DFT results

Formula & Space group & System & Method & Remark & Result & measured \\
\hline
Ge3Hf3N8 & Pm, no. 6 & - & GGA-PBEsol & doubtful & formation energy from the elements -0.75 eV atom⁻¹ & - \\
AlIn2P3 & P3m1, no. 156 & - & PET-OMAD-S (machine-learned potential) & - & G_Hill 33.13 GPa; isotropic Young's modulus in the Voigt–Reuss–Hill (VRH) scheme 85.90 GPa; C11 120.8 GPa; C12 48.04 GPa; C13 40.76 GPa; C33 132.2 GPa & - \\
Bi2S3 & R-3m & +0.75% biaxial strain in the (0001) plane & rev-vdW-DF2 & - & average volume per atom 26.2 A^3/atom & unstrained Bi2S3 (Pnma): volume = 25.11 Å³/atom (diffraction) \\
FeMo3N4 & P2/m, no. 10 & uniaxial [010] strain of -3% & RPBE & - & DOS near EF (about ±0.2 eV) 0.563 states/eV per atom; spin polarisation near the Fermi level -6.80 %; maximum local spin moment 2.839 μ_B & - \\
SnGe5N8 & R-3m & -2.4% biaxial strain in the (11-20) plane & GGA-PBEsol & - & E(ε) − E(0) 20.24 meV atom⁻¹; average in-plane normal stress (+ tensile, − compressive) -12.99 GPa & - \\
BaCaO6Zr2 & Amm2, no. 38 & - & GGA-PBEsol & doubtful & hole effective mass (harmonic mean over directions) 1.797 m_e & - \\
S8Ti5Tl & C2/m, no. 12 & (001)-plane biaxial strain: -2.4% & PET-OMAD-S (machine-learned potential) & - & E(ε) − E(0) 7.057 meV atom⁻¹; average in-plane normal stress (+ tensile, − compressive) -2.841 GPa & - \\
CGe3 & P3m1, no. 156 & sheared by +4.5% between the [1-100] and [0001] axes & GGA-PBE & - & DOS near EF (about ±0.2 eV) 0.168 states/eV per atom & - \\
Pt4Bi7Sb & R3 & +5.4% shear strain between [1-100] and [11-20] & PW91 & - & DOS near EF (about ±0.4 eV) 0.394 states/eV per atom & - \\
FeNiPt2 & Pmmm, no. 47 & uniaxial [001] strain of +2.4% & EAM (force field) & - & E(ε) − E(0) 2.894 meV atom⁻¹; uniaxial stress (+ tensile, − compressive) 2.828 GPa & - \\
FeNiPt & P3m1, no. 156 & - & EAM (force field) & - & lowest zone-center optical phonon frequency (negative if imaginary) 74.34 cm^-1 & - \\
C4GeSi3Sn2 & Cm, no. 8 & - & r²SCAN & doubtful: the k-mesh, or the interpolation on it, may be too coarse & shortest Ge–neighbor distance in the first coordination shell 2.257 Å; longest center-to-vertex distance in the Ge coordination polyhedron 2.364 Å & - \\
CGe3Pb3Sn & Cm, no. 8 & - & SevenNet-0 (machine-learned potential) & - & average volume per atom 28.9 A^3/atom & - \\
HfN8Nb7 & P2/m, no. 10 & - & GGA-PBEsol & - & average volume per atom 10.6 A^3/atom & - \\
Co6TaW & P-6m2, no. 187 & - & EAM (force field) & - & lowest zone-center optical phonon frequency (negative if imaginary) 41.45 cm^-1 & - \\
NiAgCu4Al2 & R3m & - & GGA-PBEsol & - & a 4.133 Å; unit-cell edge length c 20.34 Å; density 7.862 g/cm3; mean nearest-neighbour (NN) spacing 2.479 Å; shortest Ni–neighbor distance in the first coordination shell 2.461 Å; longest center-to-vertex distance in the Ni coordination polyhedron 2.930 Å & - \\
BrI5Sn3 & P3m1, no. 156 & - & HSE06@PBE & - & calculated electronic band gap 2.19 eV & - \\
Fe2LaP2 & I4/mmm, no. 139 & (001)-plane biaxial strain: -1.6% & MACE-MPA-0 (machine-learned potential) & - & E(ε) − E(0) 5.451 meV atom⁻¹; average in-plane normal stress (+ tensile, − compressive) -3.412 GPa & - \\
ordered Sn0.125Si0.875 & P-43m, no. 215 & - & MACE-MPA-0 (machine-learned potential) & - & G_Hill 39.58 GPa; isotropic Young's modulus in the Voigt–Reuss–Hill (VRH) scheme 102.2 GPa; C11 121.8 GPa; C12 61.02 GPa; C44 47.27 GPa & - \\
PSeV2 & P-6m2, no. 187 & - & PET-OMat-S (machine-learned potential) & - & formation energy from the elements -0.65 eV atom⁻¹ & - \\
BiGa2Sb & P4mm, no. 99 & - & vdW-DF2 & - & average electron speed at the Fermi level 5.555 10⁵ m/s & - \\
AlIn2Sb3 & P3m1, no. 156 & - & PET-OMAD-S (machine-learned potential) & - & average volume per atom 32.7 A^3/atom & - \\
AlIn2N4Sc & P3m1, no. 156 & - & GGA-PBEsol & doubtful & direction-averaged optical dielectric constant 6.936; isotropically averaged refractive index n(λ → ∞) 2.634 & - \\
FeRu & Pm-3m, no. 221 & - & WC & - & magnetic moment per atom 1.42 Bohr magnetons per atom & - \\